When wurtzite MgTe [P63mc] (-1.5% biaxial strain in the (0001) plane) is calculated with DFT-PBE, the atomic volume is 33.8 Å³/atom. Experiment gives unstrained MgTe (P63mc) a volume of 33.00 Å³/atom (diffraction).